intermetallic K2Pt (Fm-3m) by DFT (PBEsol) -> arithmetic mean of the Voigt and Reuss shear moduli 7.85 GPa, isotropic Young's modulus in the Voigt–Reuss–Hill (VRH) scheme 20.39 GPa, c11 30.27 GPa, c12 10.15 GPa, c44 6.65 GPa
löllingite (FeAs2) by PET-OMAD-S (machine-learned potential) -> arithmetic mean of the Voigt and Reuss shear moduli 92.63 GPa, isotropic Young's modulus in the Voigt–Reuss–Hill (VRH) scheme 228.3 GPa, isotropic Poisson ratio (VRH) 0.233, v_L (polycrystal) 5.872 km s⁻¹, polycrystalline shear wave velocity 3.466 km s⁻¹, Debye temperature (elastic) 466.1 K; vs experiment: Debye temperature = 510 K (single crystal, calorimetric, specific heat)
ScAlN2 (R3m) by DFT (PBEsol) -> arithmetic mean of the Voigt and Reuss shear moduli 56.15 GPa, isotropic Young's modulus in the Voigt–Reuss–Hill (VRH) scheme 151.4 GPa, c11 276.2 GPa, c12 109.7 GPa, c13 98.33 GPa
intermetallic TiTaCo6 (P-6m2) by EAM (force field) -> arithmetic mean of the Voigt and Reuss shear moduli 62.67 GPa, isotropic Young's modulus in the Voigt–Reuss–Hill (VRH) scheme 169.0 GPa, c11 276.9 GPa, c12 159.2 GPa, c13 125.5 GPa, c33 296.6 GPa
cassiterite (SnO2), under biaxial strain of -2% in the (001) plane by DFT (PBEsol) -> arithmetic mean of the Voigt and Reuss shear moduli 88.76 GPa, isotropic Young's modulus in the Voigt–Reuss–Hill (VRH) scheme 234.5 GPa, c11 256.6 GPa, c12 199.7 GPa, c13 166.9 GPa; vs experiment: unstrained SnO2 (P42/mnm): shear modulus = 98 GPa (polycrystal, 293 K), Young's modulus = 263 GPa (298 K); unstrained SnO2 (cassiterite (rutile structure), P42/mnm): C11 = 261.7 GPa (298 K), C12 = 177.2 GPa (298 K), C13 = 155.5 GPa (298 K)
K2S (Fm-3m) by DFT (PBEsol) -> arithmetic mean of the Voigt and Reuss shear moduli 10.02 GPa, isotropic Young's modulus in the Voigt–Reuss–Hill (VRH) scheme 25.77 GPa, c11 36.00 GPa, c12 12.02 GPa, c44 8.89 GPa
cubic PbF2 by PET-OMAD-S (machine-learned potential) -> arithmetic mean of the Voigt and Reuss shear moduli 19.09 GPa, isotropic Young's modulus in the Voigt–Reuss–Hill (VRH) scheme 52.33 GPa, c11 95.65 GPa, c12 53.61 GPa, c44 17.90 GPa, isotropic Poisson ratio (VRH) 0.371; vs experiment: shear modulus = 22.97 GPa (fluorite, single crystal, 300 K, Hill average of single-crystal constants, ultrasonic pulse), Young's modulus = 60.6 GPa (β), C11 = 88.8 GPa (fluorite, single crystal), C12 = 47.2 GPa (fluorite, single crystal), C44 = 24.54 GPa (cubic, single crystal, 300 K), Poisson's ratio = 0.334 (fluorite, single crystal, 298 K, Hill average of single-crystal constants, resonance)
BeZn3S4 (beryllium zinc sulfide) (P-43m) by PET-OMAD-S (machine-learned potential) -> arithmetic mean of the Voigt and Reuss shear moduli 39.95 GPa, isotropic Young's modulus in the Voigt–Reuss–Hill (VRH) scheme 102.7 GPa, highest Gamma-point phonon wavenumber of the calculated cell 508.7 cm^-1, ZnS–BeS mixing energy (F-43m endmembers as reference) 16.01 meV atom⁻¹, isotropic Poisson ratio (VRH) 0.286, v_L (polycrystal) 5.863 km s⁻¹
rutile GeO2 by DFT (PBEsol) -> arithmetic mean of the Voigt and Reuss shear moduli 131.1 GPa, isotropic Young's modulus in the Voigt–Reuss–Hill (VRH) scheme 330.3 GPa, c11 289.5 GPa, c12 172.1 GPa, c13 167.5 GPa; vs experiment: shear modulus = 150.8 GPa (rutile structure, 298 K, isotropic average), Young's modulus = 378 GPa (tetragonal), C11 = 337.2 GPa (rutile structure, 298 K), C12 = 188.2 GPa (single crystal, ultrasonics), C13 = 187.4 GPa (single crystal, ultrasonics)
TaWNb2 (Fm-3m) by PET-MAD-S 1.6 (machine-learned potential) -> arithmetic mean of the Voigt and Reuss shear moduli 42.46 GPa, isotropic Young's modulus in the Voigt–Reuss–Hill (VRH) scheme 116.3 GPa, c11 191.2 GPa, c12 128.2 GPa, c44 51.87 GPa, isotropic Poisson ratio (VRH) 0.370
GaAlSb2 (gallium aluminum antimonide) (P-4m2), under biaxial strain of +2.4% in the (001) plane by DFT (PBEsol) -> arithmetic mean of the Voigt and Reuss shear moduli 29.30 GPa, isotropic Young's modulus in the Voigt–Reuss–Hill (VRH) scheme 72.86 GPa, c11 88.94 GPa, c12 18.60 GPa, c13 35.57 GPa
Sr2PI (R-3m) by PET-OMAD-S (machine-learned potential) -> arithmetic mean of the Voigt and Reuss shear moduli 18.10 GPa, isotropic Young's modulus in the Voigt–Reuss–Hill (VRH) scheme 45.00 GPa, c11 59.50 GPa, c12 14.76 GPa, c13 18.25 GPa, c33 43.17 GPa
HfZrCN (P3m1) by SevenNet-l3i5 (machine-learned potential) -> arithmetic mean of the Voigt and Reuss shear moduli 120.3 GPa, isotropic Young's modulus in the Voigt–Reuss–Hill (VRH) scheme 308.7 GPa, c11 410.6 GPa, c12 154.7 GPa, c13 134.9 GPa, c33 465.6 GPa
cristobalite-like BPO4 by DFT (PBEsol) -> arithmetic mean of the Voigt and Reuss shear moduli 59.66 GPa, isotropic Young's modulus in the Voigt–Reuss–Hill (VRH) scheme 132.5 GPa, c11 144.4 GPa, c12 -37.97 GPa, c13 43.67 GPa
parascandolaite (MgKF3) by DFT (PBEsol) -> arithmetic mean of the Voigt and Reuss shear moduli 47.95 GPa, isotropic Young's modulus in the Voigt–Reuss–Hill (VRH) scheme 118.5 GPa, c11 142.1 GPa, c12 41.04 GPa, c44 46.30 GPa, isotropic Poisson ratio (VRH) 0.236; vs experiment: shear modulus = 48.8 GPa, C11 = 138.5 GPa (298 K, ultrasonic pulse superposition), C12 = 44.1 GPa (298 K, ultrasonic pulse superposition), C44 = 49.83 GPa, Poisson's ratio = 0.234 (perovskite, single crystal, 298 K, Hill average of single-crystal constants, ultrasonic pulse)
ScGaN2 (scandium gallium nitride) (P3m1), under biaxial strain of -2% in the (0001) plane by DFT (PBEsol) -> arithmetic mean of the Voigt and Reuss shear moduli 56.67 GPa, isotropic Young's modulus in the Voigt–Reuss–Hill (VRH) scheme 153.3 GPa, c11 277.9 GPa, c12 132.2 GPa, c13 124.9 GPa
intermetallic LuAg (Pm-3m) by PET-MAD-S 1.6 (machine-learned potential) -> arithmetic mean of the Voigt and Reuss shear moduli 30.58 GPa, isotropic Young's modulus in the Voigt–Reuss–Hill (VRH) scheme 80.82 GPa, c11 103.2 GPa, c12 61.74 GPa, c44 39.71 GPa, isotropic Poisson ratio (VRH) 0.322
intermetallic MoW2 (I4/mmm), lattice fixed to that of NbW2 by PET-OMAD-S (machine-learned potential) -> arithmetic mean of the Voigt and Reuss shear moduli 98.09 GPa, isotropic Young's modulus in the Voigt–Reuss–Hill (VRH) scheme 259.2 GPa, c11 384.7 GPa, c12 172.2 GPa, c13 170.2 GPa, c33 379.2 GPa
hexagonal diamond Si by DFT (PBEsol) -> arithmetic mean of the Voigt and Reuss shear moduli 60.42 GPa, isotropic Young's modulus in the Voigt–Reuss–Hill (VRH) scheme 149.2 GPa, total energy with respect to the diamond structure 9.20 meV atom⁻¹, isotropic Poisson ratio (VRH) 0.235, calculated Vickers hardness (empirical relation) 9.123 GPa; vs experiment: Si (Fd-3m): shear modulus = 66.5 GPa, Poisson's ratio = 0.27 (single crystal, in (100) plane), microindentation hardness = 1150 kgf/mm²; Si (phase not stated): Young's modulus = 160 GPa (polycrystal, microscale structure)
AlSb (aluminum antimonide) by DFT-LDA -> arithmetic mean of the Voigt and Reuss shear moduli 30.39 GPa, isotropic Young's modulus in the Voigt–Reuss–Hill (VRH) scheme 77.28 GPa, c11 84.41 GPa, c12 42.42 GPa, c44 38.93 GPa; vs experiment: shear modulus = 31.1 GPa (zincblende, isotropic polycrystal average), Young's modulus = 79.4 GPa (zincblende, isotropic polycrystal average), C11 = 89.39 GPa (sphalerite, 300 K, ultrasonic wave propagation), C12 = 44.3 GPa (cubic ZnS structure), C44 = 41.55 GPa (sphalerite, 300 K, ultrasonic wave propagation)
MgGeO2 (R-3m) by SevenNet-l3i5 (machine-learned potential) -> arithmetic mean of the Voigt and Reuss shear moduli 57.32 GPa, isotropic Young's modulus in the Voigt–Reuss–Hill (VRH) scheme 155.9 GPa, c11 242.6 GPa, c12 111.1 GPa, c13 168.4 GPa, c33 371.1 GPa
Al4SbP3 (P-43m) by DFT (PBEsol) -> arithmetic mean of the Voigt and Reuss shear moduli 40.51 GPa, isotropic Young's modulus in the Voigt–Reuss–Hill (VRH) scheme 103.2 GPa, highest Gamma-point phonon wavenumber of the calculated cell 404.9 cm^-1, AlSb–AlP mixing energy (F-43m endmembers as reference) 57.70 meV atom⁻¹, isotropic Poisson ratio (VRH) 0.274, calculated Vickers hardness (empirical relation) 6.116 GPa
Na3ScIn2S6 (sodium scandium indium sulfide) (C2/m) by PET-OMAD-S (machine-learned potential) -> arithmetic mean of the Voigt and Reuss shear moduli 29.99 GPa, isotropic Young's modulus in the Voigt–Reuss–Hill (VRH) scheme 74.97 GPa, highest Gamma-point phonon wavenumber of the calculated cell 296.5 cm^-1, NaInS2–NaScS2 mixing energy (R-3m endmembers as reference) 18.43 meV atom⁻¹, isotropic Poisson ratio (VRH) 0.250, v_L (polycrystal) 4.980 km s⁻¹
B1 CsH by DFT (PBEsol) -> arithmetic mean of the Voigt and Reuss shear moduli 7.50 GPa, isotropic Young's modulus in the Voigt–Reuss–Hill (VRH) scheme 18.02 GPa, c11 26.29 GPa, c12 1.96 GPa, c44 5.36 GPa
RbF (Fm-3m), on the lattice of CsF by DFT (PBEsol) -> arithmetic mean of the Voigt and Reuss shear moduli 8.43 GPa, isotropic Young's modulus in the Voigt–Reuss–Hill (VRH) scheme 19.83 GPa, c11 17.20 GPa, c12 6.73 GPa, c44 11.60 GPa; vs experiment: unstrained RbF (Fm-3m): C12 = 14 GPa (295 K); unstrained RbF (NaCl structure, Fm-3m): Young's modulus = 33.35 GPa (polycrystal, 298 K, Voigt-Reuss-Hill average of single-crystal constants, from single-crystal elastic constants); unstrained RbF (NaCl type, Fm-3m): C11 = 55.2 GPa (single crystal, 298 K); unstrained RbF (rock salt, Fm-3m): C44 = 9.1 GPa (single crystal); unstrained RbF (rocksalt, Fm-3m): shear modulus = 13 GPa
BaCl2 (barium chloride) (Fm-3m), lattice fixed to that of SrCl2 by PBE+D3(BJ) -> arithmetic mean of the Voigt and Reuss shear moduli 14.02 GPa, isotropic Young's modulus in the Voigt–Reuss–Hill (VRH) scheme 38.90 GPa, c11 83.09 GPa, c12 45.00 GPa, c44 11.40 GPa
hexagonal La2O2S (P-3m1) by DFT (PBEsol) -> arithmetic mean of the Voigt and Reuss shear moduli 53.44 GPa, isotropic Young's modulus in the Voigt–Reuss–Hill (VRH) scheme 137.6 GPa, c11 174.7 GPa, c12 81.85 GPa, c13 73.18 GPa
In2AlN2P (I-4m2) by SevenNet-0 (machine-learned potential) (remark: doubtful: it relaxed to a cell whose proportions differ from the given one's by over 8%) -> arithmetic mean of the Voigt and Reuss shear moduli 14.62 GPa, isotropic Young's modulus in the Voigt–Reuss–Hill (VRH) scheme 41.75 GPa, c11 139.3 GPa, c12 52.39 GPa, c13 88.99 GPa, c33 135.5 GPa
SiGe7 (P-43m) by PET-OMAD-S (machine-learned potential) -> arithmetic mean of the Voigt and Reuss shear moduli 40.80 GPa, isotropic Young's modulus in the Voigt–Reuss–Hill (VRH) scheme 101.8 GPa, highest Gamma-point phonon wavenumber of the calculated cell 370.4 cm^-1, mixing enthalpy (reference states: Ge and Si, both in space group Fd-3m) 5.315 meV atom⁻¹, isotropic Poisson ratio (VRH) 0.247, calculated Vickers hardness (empirical relation) 6.161 GPa
Na3As (P63/mmc) by DFT (PBEsol) -> arithmetic mean of the Voigt and Reuss shear moduli 14.02 GPa, isotropic Young's modulus in the Voigt–Reuss–Hill (VRH) scheme 35.06 GPa, c11 46.90 GPa, c12 19.38 GPa, c13 5.60 GPa, c33 56.04 GPa
intermetallic ScAuSn (P63/mmc) by MACE-MPA-0 (machine-learned potential) -> arithmetic mean of the Voigt and Reuss shear moduli 41.88 GPa, isotropic Young's modulus in the Voigt–Reuss–Hill (VRH) scheme 109.9 GPa, c11 167.9 GPa, c12 98.57 GPa, c13 58.72 GPa, c33 130.9 GPa
Ta (Im-3m), at p = 16 GPa by PET-OMAD-S (machine-learned potential) -> arithmetic mean of the Voigt and Reuss shear moduli 34.87 GPa, isotropic Young's modulus in the Voigt–Reuss–Hill (VRH) scheme 99.67 GPa, c11 272.7 GPa, c12 216.0 GPa, c44 40.01 GPa, isotropic Poisson ratio (VRH) 0.429; vs experiment: Ta (Im-3m) at ambient pressure: shear modulus = 69 GPa (0 K), C12 = 157.4 GPa (single crystal, 298 K), C44 = 82.5 GPa (single crystal), Poisson's ratio = 0.35 (annealed); Ta (bcc, Im-3m) at ambient pressure: Young's modulus = 185.7 GPa (polycrystal, 298 K); Ta (cubic, Im-3m) at ambient pressure: C11 = 260.23 GPa (single crystal, 298 K)